compound, symmetry, case, theory, remark, result, experiment
Ba1 Ca1 La1, P4/nmm, "neutral Ca on the La site (Ca_La), 24-atom supercell", MS1, -, DOS within ~0.4 eV of EF 1.451 states/eV per atom, -
Ag3 Ga9 Sr1, P-1, "neutral Ga vacancy (V_Ga) (site 5 of 5), 26-atom supercell", HSE06 hybrid DFT, -, DOS within ~0.4 eV of EF 0.284 states/eV per atom, -
Au2 Ba5 Sr2, P-3m1, -, HSE06 hybrid DFT, -, calculated bandgap energy 0.0 eV, -
Ir1 Mg1 Rh1 Ti1, F-43m, "neutral Rh on the Mg site (Rh_Mg), 32-atom host supercell, chemical potentials taken from the elemental phases", HSE06 hybrid DFT, doubtful: it includes the strain energy of another functional's geometry, defect formation energy 2.6 eV, -
Bi1 Lu1 O3, Pnma, "(100) face, t_film = 9.1 Å", DFT (PBEsol), -, calculated Eg^dir 2.247 eV, -
CdSbO3, R3, -, HSE06 hybrid DFT, -, calculated maximum bandgap in the neighbourhood of the Fermi energy 2.197 eV; calculated energy separation between the highest filled and lowest empty states 2.197 eV, -
Ag1 Ca2, Pnma, -, PET-OMAD-S (machine-learned potential), -, heat of formation -0.2 eV per atom, -
As1 Hg1 P1, R3m, "(11-20) face, t_film = 8.7 Å", HISS+SOC, doubtful: it includes the strain energy of another functional's geometry, surface energy per unit area 0.5 J/m^2, -
Mg2PdO4, Imma, "neutral Mg vacancy (4-fold site), 56-atom cell", r2SCAN meta-GGA, -, calculated maximum bandgap in the neighbourhood of the Fermi energy 0.649 eV; calculated energy separation between the highest filled and lowest empty states 0.000 eV, -
Mg4 Ni1 Rh1, I422, -, DFT (PBEsol), -, Voigt–Reuss–Hill shear modulus 31.00 GPa; VRH-averaged elastic modulus E 80.71 GPa; elastic tensor component C11 96.59 GPa; elastic tensor component C12 68.28 GPa; elastic tensor component C13 40.21 GPa; elastic tensor component C33 120.0 GPa, -
D03 Cu3Al, -, "vanadium-on-Al substitution, 1 in every 8 substituted", PET-OMat-S (machine-learned potential), -, ΔE_sub 1.7 eV, -
Ba1 N4 W1 Zr1, P21/m, -, DFT (PBEsol), -, lowest zone-center optical phonon frequency (negative if imaginary) -101.1 cm^-1, -
B1 Rh6 Zn5, Immm, "(001) face, t_film = 6.1 Å", vdW-DF2, -, WF 5.0 eV, -
RuIr, P-3m1, "(10-10) surface, 4.7 Å film", WC, doubtful: it includes the strain energy of another functional's geometry, surface energy per unit area 3.0 J/m^2, -
Rb2MgHF3, -, "(100) film, about 10 Å thick ({100} on the underlying tetragonal axes), with K for the outermost Rb", r2SCAN meta-GGA, -, electron affinity 0.4 eV, -
O4 V1 Y1, Cmcm, -, DFT-LDA, -, calculated maximum bandgap in the neighbourhood of the Fermi energy 3.209 eV; calculated energy separation between the highest filled and lowest empty states 3.209 eV, "O4 V1 Y1 (zircon, I41/amd): band gap = 3.8 eV (single crystal, optical absorption and reflectance)"
Hf1 N4 Nb1 Ti2, Cmmm, "Se-on-N substitution (Se_N) (next to 2 Hf, 2 Nb and 2 Ti), 1 in every 16 substituted", r2SCAN-L, -, DOS within ~0.4 eV of EF 0.376 states/eV per atom, -
B3 Os2, P63/mmc, "Ag-on-Os substitution (Ag_Os), 1 in every 16 substituted", HSE06 hybrid DFT, doubtful, ΔE_sub 4.4 eV, -
Hf5 O2 Ti1 Zr2, I4/mmm, -, AM05, -, DOS within ~0.4 eV of EF 0.821 states/eV per atom, -
Ca4Sb2S, I-42d, "Te substituting for Sb, 1 in 8", HSE06 hybrid DFT, -, lattice constant a 9.133 Å; cell length c 9.767 Å; avg. dopant–NN distance (8 neighbors) 3.312 Å; per-atom volume change ΔV/V0 2.220 %, -
stannite Cu2HgSiTe4, I-42m, "Sn-on-Te substitution (Sn_Te), 1 in every 16 substituted", WC, doubtful: it includes the strain energy of another functional's geometry, ΔE_sub 1.3 eV, -
Ga4 N3 P1, Pm, "As-on-N substitution (As_N) (site 3 of 3), 1 in every 12 substituted", DFT (PBEsol), -, ΔE_sub 1.2 eV, -
Zr3Pd2Zn, P4mm, "Au substituting for Pd (13-fold site), 1 in 8", r2SCAN+SOC, -, DOS within ~0.4 eV of EF 0.724 states/eV per atom, -
cinnabar (HgS), P3221, -, rev-vdW-DF2, -, calculated maximum bandgap in the neighbourhood of the Fermi energy 1.151 eV; calculated energy separation between the highest filled and lowest empty states 1.151 eV, band gap = 2.1 eV (red form)
Mn1 O5 Se2, C2/c, "neutral Mn vacancy (V_Mn), 32-atom host supercell, chemical potentials taken from the elemental phases", r2SCAN+rVV10, -, defect formation energy 4.2 eV, -
As3 Fe2 Ti1 Zr3, Amm2, -, PET-OMat-S (machine-learned potential), -, heat of formation -0.8 eV per atom, -
HfTiNbSi6, Cm, "neutral Si vacancy (next to 4 Hf, 1 Nb and 4 Si), 36-atom cell, from the pure elements", DFT (PBEsol), -, defect formation energy 2.4 eV, -
Al5GaNP3As2, Pm, -, r2SCAN meta-GGA, -, mean shortest distance from Ga to any other atom 2.021 Å; mean shortest distance from Al to any other atom 2.216 Å, -
Au1 Ga3 Ge2 La3, P-62m, "(10-10) face, t_film = 12.6 Å", N12, -, WF 2.3 eV, -
wurtzite-derived MgGeN2, -, "As-on-N substitution (As_N) (site 2 of 2), 1 in every 16 substituted", rMS-RPBEl, -, ΔE_sub 2.3 eV, -
Cu2ZnBr4, I-42m, "(101) surface, 14.9 Å film", DFT (PBEsol), -, electron affinity 4.0 eV, -
In6SnP4As2Sb, C2, middle pair, r2SCAN meta-GGA, -, lattice constant a 6.112 Å; b 42.48 Å; cell length c 6.113 Å; shortest Sn–Sn distance 6.049 Å, -